DFT results

lacunar spinel GaV4Se8 in F-43m was studied in PBEsol, where its formation energy equals -0.75 eV per atom.
Within PBE0, stannite Cu2CdSnSe4 is found to have a formation energy of -0.51 eV per atom.
Within optB88-vdW, zinc-blende GaN in F-43m is found to have a formation energy of -0.57 eV per atom. Measurements on GaN (P63mc) find a formation enthalpy of -130 kJ/mol (a quantity whose measured values have been debated).
Within r2SCAN+rVV10, inverse spinel NiFe2O4 in Imma is found to have a formation energy of -1.62 eV per atom. Measurements on NiFe2O4 (trevorite, Fd-3m) find a formation enthalpy of -258.1 kcal/mol.
Within optB88-vdW, cubic GdRh2 in #227 is found to have a formation energy of -0.76 eV per atom. When it is measured, the formation enthalpy is -196 kJ/mol (give or take 0.017, by direct synthesis calorimetry).
CdCl2 in R-3m was studied in LDA, where its formation energy equals -1.26 eV per atom. In the lab, it shows a formation enthalpy of -93.6 kcal/mol (CdCl2 type, 298 K).
Pb2MnO4 in P-421c was studied in r2SCAN, corrected for spin-orbit coupling, where its formation energy equals -1.54 eV per atom.
orthorhombic Tl3PS4 in #62 was studied in vdW-DF-cx, where its formation energy equals -0.43 eV per atom.
Within B3LYP, FeTe2O5Br in P21/c is found to have a formation energy of -1.11 eV per atom.
Within LAK, willemite (Zn2SiO4) is found to have a formation energy of -2.33 eV per atom. In the lab, it shows a formation enthalpy of -1636.7 kJ/mol (298 K).
cubic HgF2 in #225 was studied in OFR2, where its formation energy equals -1.41 eV per atom. As measured, it has a formation enthalpy of -105 kcal/mol (298 K).
spinel CdCr2Se4 in Fd-3m was studied in rVV10, where its formation energy equals -0.50 eV per atom.